First-principles data

[HSE06] (010)-oriented double perovskite TiNiLa2O6 surface, 8.3 Å film: largest on-site spin moment = 1.737 Bohr magnetons
[HSE12] M-terbium tantalate: largest on-site spin moment = 5.925 Bohr magnetons [experimental value: ordered moment = 7.5 μB (monoclinic fergusonite (M), for Tb, 1.5 K, powder neutron diffraction)]
[GGA-PBEsol] cubic FeMn7 in Fm-3m, vanadium incorporated on the Mn sublattice (next to 12 Mn), 1 in 28 (remark: doubtful): largest on-site spin moment = 1.229 Bohr magnetons
[GGA-PBEsol] rhombohedral MnRb4Br6 in R-3c: largest on-site spin moment = 4.501 Bohr magnetons
[BEEF-vdW] EuHCl in P4/nmm: largest on-site spin moment = 6.664 Bohr magnetons
[r²SCAN] monoclinic strontium iron niobate in P2_1/c (remark: not the ground state): largest on-site spin moment = 4.068 Bohr magnetons
[LDA] hexagonal diamond silicon in P6_3/mmc, Cd_Si defect, 1 in 48: largest on-site spin moment = 0.000 Bohr magnetons
[HSE06] cubic GaCoSc2 in Fm-3m (remark: not the ground state; doubtful): largest on-site spin moment = 1.837 Bohr magnetons
[HSE06+D3(BJ)] monoclinic TiHfBr5I in Cm: largest on-site spin moment = 1.534 Bohr magnetons
[r²SCAN] Fe in Fm-3m (remark: doubtful): largest on-site spin moment = 2.613 Bohr magnetons [experimental value: Fe (γ (fcc), Fm-3m): ordered moment = 0.7 μB (for Fe, approximate, metastable γ-Fe at low temperature)]
[HSE12s] lutetium orthovanadate, thin (001)-oriented layer, about 8 Å thick (on the ordered crystal's own axes), with Se for the outermost O: largest on-site spin moment = 0.870 Bohr magnetons
[GGA-PBEsol] triclinic Mg11SbZn6S18 in P1: largest on-site spin moment = 0.295 Bohr magnetons
[sX-LDA] BaSrRu2O6 in I-42m: largest on-site spin moment = 2.223 Bohr magnetons
[r²SCAN] K2CdAsH in P21/m, neutral H vacancy, 30-atom cell (remark: doubtful: the result may have an error that comes from the set-up or the analysis): largest on-site spin moment = 0.087 Bohr magnetons
[GGA-PBEsol] Fe7Co2 in P-3m1, (10-10) surface, 13.7 Å film: largest on-site spin moment = 2.820 Bohr magnetons
[MVS] tetragonal ZnPrSbO in P4/nmm, v_O[0] defect, 32-atom cell (remark: doubtful: the cell's symmetry or starting geometry may have kept it from a lower structure): largest on-site spin moment = 2.065 Bohr magnetons
[r²SCAN+D3(BJ)] triclinic CuBaP2O7 in P-1: largest on-site spin moment = 0.733 Bohr magnetons
[HSE06] monoclinic CoCu2SiO5 in C2/m (remark: doubtful): largest on-site spin moment = 2.730 Bohr magnetons
[HSE06] orthorhombic FeScO3 in Pnma: largest on-site spin moment = 4.166 Bohr magnetons [experimental value: FeScO3 (R3c): ordered moment = 3.71 μB (for Fe, 5 K, neutron powder diffraction)]
[r²SCAN+D3(BJ)-ATM] SrCu2B2O6 in I4/mcm (remark: not the ground state): largest on-site spin moment = 0.671 Bohr magnetons
[rVV10] monoclinic Al2TiBr8 in C2/c: largest on-site spin moment = 1.629 Bohr magnetons
[optB86b-vdW+U] orthorhombic zinc orthovanadate in Cmce, Hf_V defect, 1 in 4: largest on-site spin moment = 0.152 Bohr magnetons
[r²SCAN] (110)-oriented orthorhombic VTiO4 surface in Pmc2_1, 10.4 Å film: largest on-site spin moment = 0.926 Bohr magnetons
[HSE12s] monoclinic V4CaO10 in Pm, Zr_V defect (site 1 of 4), 1 in 8: largest on-site spin moment = 0.792 Bohr magnetons
[BLYP] rhombohedral Co2Ca3O6 in R-3c: largest on-site spin moment = 2.706 Bohr magnetons [experimental value: ordered moment = 5.25 μB (trigonal, single crystal, for Co, magnetometry)]
[GGA-PBEsol] Rb2MnCl4 in I4/mmm: largest on-site spin moment = 4.328 Bohr magnetons [experimental value: ordered moment = 4.4 μB (tetragonal, for Mn, 4.2 K)]
[HISS] (010)-oriented monoclinic MnCuSrSe3 surface in P2_1/m, 7.8 Å film: largest on-site spin moment = 4.197 Bohr magnetons
[r²SCAN] KCeSe4 in P4/nbm, (100) surface, 12.5 Å film: largest on-site spin moment = 0.915 Bohr magnetons
[r²SCAN] rhombohedral FeY7I12 in R-3: largest on-site spin moment = 0.765 Bohr magnetons
[HSE06] BaEr2NiO5 in Immm, (100) surface, 3.7 Å film: largest on-site spin moment = 2.963 Bohr magnetons
[r²SCAN] orthorhombic AgRb2Br3 in Pnma, v_Ag[0] defect, 48-atom cell: largest on-site spin moment = 0.094 Bohr magnetons
[GGA-PBEsol] monoclinic Cu4AgF8 in C2/m: largest on-site spin moment = 0.570 Bohr magnetons